Formula & Space group & Case & Method & Result & experiment \\
\hline
RbTl3Br4 & Pm-3m, No. 221 & - & Pollmann-Büttner model on r²SCAN, with the ions' screening & binding energy of the direct exciton including lattice screening 0.0789 eV; exciton radius for the direct transition with phonon screening 11.6 Å & - \\
CaPd2Al2 & P4/nmm, No. 129 & wavelength: 633, thickness: 10 & PBEsol, from the optical spectrum & conduction-electron plasma energy 5.10 eV & - \\
Mn3As2 & Ibam & - & r²SCAN+rVV10 & site magnetic moment (max.) 3.97 μB; net magnetization 0.00 T; energy change from FM to the most stable non-FM ordering -434 meV per magnetic atom & Mn3As2 (C2/m): ordered moment 4.48 μB (for Mn, give or take 0.13, the largest of four Mn sites, at 3 K, by neutron diffraction, on a powder), net moment 0.198 μB/atom (in a field of 10 kOe, at a low temperature, by magnetometry, on a powder) \\
ReB2-type WB2 & P63/mmc & - & DFT-r2SCAN & ρ(300 K) 10.5 uOhm cm & - \\
NH4In2I3 & P3m1, No. 156 & gap: HSE06, wavelength: 1064, thickness: 500 & r²SCAN with independent particles and HSE06's gap, at long wavelengths & zero-frequency IPA refractive index n(0) 2.43; zero-frequency birefringence at the independent-particle level 0.031 & - \\
Cu2HgSiSe4 & I-42m, No. 121 & - & r²SCAN, averaged at 300 K & avg. mh* 0.77 m_e & - \\
URh2Pd & P4/mmm & - & DFT-r2SCAN & heat of formation -0.65 eV atom⁻¹ & - \\
Rb2HfF6 & P-3m1 & - & DFT-HSE06 & calculated min. direct gap 9.55 eV & - \\
Na2TiOBr4 & Imm2, No. 44 & - & DFT-r2SCAN & high-frequency dielectric constant 3.28; lowest optical phonon frequency 32 cm-1; highest phonon frequency at Γ with the non-analytical term correction 832 cm-1; frequency ω for in-phase motion of sodium and its periodic copies 143 cm-1 & - \\
GaSCl & Pnma, No. 62 & - & DFT-HSE06 & calculated E_gap 3.90 eV & - \\
La3SbO6 & Cmc21, No. 36 & - & DFT-HSE06 & calculated min. direct gap 3.60 eV; calculated SOC-corrected band gap 3.60 eV; density 6.09 g/cc; energy relative to the most stable decomposition products 80 meV per atom & - \\
Cs2TeS2 & Cmc21, No. 36 & - & r²SCAN+rVV10 & density 4.27 g/cc; energy relative to the most stable decomposition products -38 meV per atom; crystal binding energy relative to isolated atoms 3.09 eV atom⁻¹ & - \\